Simulation summary

| formula | symmetry | case | functional | remark | result | measured |
|---|---|---|---|---|---|---|
| B3 magnesium telluride | - | at 4.5 gigapascals | B3PW91 | - | computed band gap Eg 3.85 eV | MgTe (F-43m) at ambient pressure: band gap 3.5 eV (quoted in the Experimental column of Table 1) |
| thortveitite-type scandium digermanate | - | at 3 gigapascals | DFT (PBEsol) | - | average volume per atom 12.2 A^3/atom | - |
| Ni6TeSe7 | Cm | - | r²SCAN+rVV10 | - | crystal density 6.933 g/cc; nearest-neighbor distance averaged over all atoms 2.340 Å; length of lattice vector a 22.46 Å; b lattice parameter 3.576 Å; unit-cell parameter c 6.179 Å; interaxial angle β in the conventional cell 94.80 ° | - |
| CaCoS₆Sr₂ | No. 14 | ferromagnetic order | DFT (PBEsol) | - | density of electronic states g(E) within roughly 0.4 eV on either side of the Fermi level 0.712 states/eV per atom; spin polarisation near the Fermi level -27.30 %; highest spin moment of any atom 0.465 Bohr magnetons | - |
| ε-Bi2O3 | Pccn | - | evGW0@PBEsol | - | computed band gap Eg 3.21 eV | Bi2O3 (α): band gap 2.85 eV (indirect) |
| Pd6Cu2B | Fm-3m | - | WC | - | formation energy -0.13 eV per atom | - |
| C₄CuIr | No. 65 | with the lattice vectors of IrCuO₄ | hybrid DFT (HSE06) | - | density of electronic states g(E) within roughly 0.2 eV on either side of the Fermi level 0.253 states/eV per atom | - |
| alpha-cristobalite GeO2 | P41212 | +3.6% shear strain between [100] and [001] | hybrid DFT (HSE06) | - | nearest-neighbor distance averaged over all atoms 1.735 Å; distance from germanium to the closest atom in its first coordination shell 1.731 Å; longest Ge bond length in the first coordination shell 1.742 Å | - |
| rock-salt zirconium(III) nitride | - | - | DFT (r2SCAN) | - | average volume per atom 12.1 A^3/atom | volume 11.99 Å³/atom (diffraction) |
| BrMgSbTe₂ | No. 12 | - | evGW@r²SCAN | - | computed band gap Eg 2.21 eV | - |
| phenanthrene (C₁₄H₁₀) | - | at 3 gigapascals | r²SCAN+D3(BJ) | - | reciprocal of the direction-averaged inverse hole effective mass 1.607 m0 | - |
| HfSeTaTe₃ | No. 6 | +2% biaxial strain in (001), no Poisson relaxation | N12 | - | density of electronic states g(E) within roughly 0.2 eV on either side of the Fermi level 0.499 states/eV per atom | - |
| CaTe | Pm-3m | at 0.5 GPa | DFT (r2SCAN) | - | computed lowest direct bandgap 0.233 eV | - |
| Cu6AlGe | P4/mmm | - | vdW-DF | - | computed band gap Eg 0.00 eV | - |
| Mg₅Zn | No. 51 | - | DFT (PBEsol) | - | density of electronic states g(E) within roughly 0.4 eV on either side of the Fermi level 0.366 states/eV per atom | - |
| AlTa2W5 | Pm | - | HSE03 | - | density of electronic states g(E) within roughly 0.2 eV on either side of the Fermi level 0.483 states/eV per atom | - |
| CdCr₂O₆V | No. 146 | - | DFT (r2SCAN) | - | average volume per atom 10.4 A^3/atom | - |
| Cd₂Pb₂S₃Se | No. 25 | - | MACE-MPA-0 (machine-learned potential) | - | average volume per atom 32.0 A^3/atom | - |
| cubic perovskite strontium titanium oxide | - | - | DFT (PBEsol) | - | computed lowest direct bandgap 2.168 eV | smallest direct gap 3.75 eV (cubic perovskite, Γ-Γ) |
| 4H-gallium monoselenide | - | - | GW (G₀W₀@r²SCAN) | - | computed lowest direct bandgap 2.221 eV | GaSe (P63mc): band gap 2.3 eV (film, 3 layers, 77 K, scanning tunnelling spectroscopy) |
| Mg2MnWO6 | P21/c | spins ferromagnetic | PBEsol+U | - | highest spin moment of any atom 4.571 Bohr magnetons | - |
| RbVOCl4 | C2 | on the lattice of RbVOBr4 | HSE06+D3(BJ) | - | computed lowest direct bandgap 2.730 eV | - |
| LuPt3Ge | P4mm | - | DFT (PBEsol) | - | formation energy -0.87 eV per atom | - |
| Mn3Fe2Ni2 | Imm2 | at 15 GPa | DFT (r2SCAN) | doubtful | net magnetization 0.65 Bohr magnetons per atom | - |
| HgMg₄Se₂Te₃ | No. 160 | - | hybrid DFT (HSE06) | - | crystal density 4.486 g/cc; nearest-neighbor distance averaged over all atoms 2.697 Å; length of lattice vector a 4.445 Å; unit-cell parameter c 54.42 Å; Mg-site bond length averaged over the 4 nearest neighbours 2.716 Å | - |
| InGaNSb | P3m1 | at 12 GPa | DFT (PBEsol) | - | average volume per atom 17.4 A^3/atom | - |
| Ag₂CuPTe₄ | No. 82 | - | PET-MAD-S 1.6 (machine-learned potential) | without LO-TO splitting | highest Γ-point phonon frequency 294 1/cm | - |
| Al₆Cu₃PtRu₂ | No. 123 | - | DFT (r2SCAN) | - | computed band gap Eg 0.00 eV | - |
| CO₂ (carbon dioxide) | No. 62 | - | r²SCAN+D3(BJ) | - | effective mass of electrons 0.76 m0 | - |
| AlScSe₄Sr | No. 125 | - | DFT (r2SCAN) | doubtful | effective mass of electrons 1.46 m0 | - |
| OZr₃ | No. 155 | - | DFT (PBEsol) | - | formation energy -1.50 eV per atom | - |
| Ca₂Sb₂Sr₂Te | No. 139 | - | hybrid DFT (HSE06) | - | crystal density 3.824 g/cc; nearest-neighbor distance averaged over all atoms 3.050 Å; length of lattice vector a 5.600 Å; unit-cell parameter c 17.35 Å; Te-site bond length averaged over the 4 nearest neighbours 2.800 Å | - |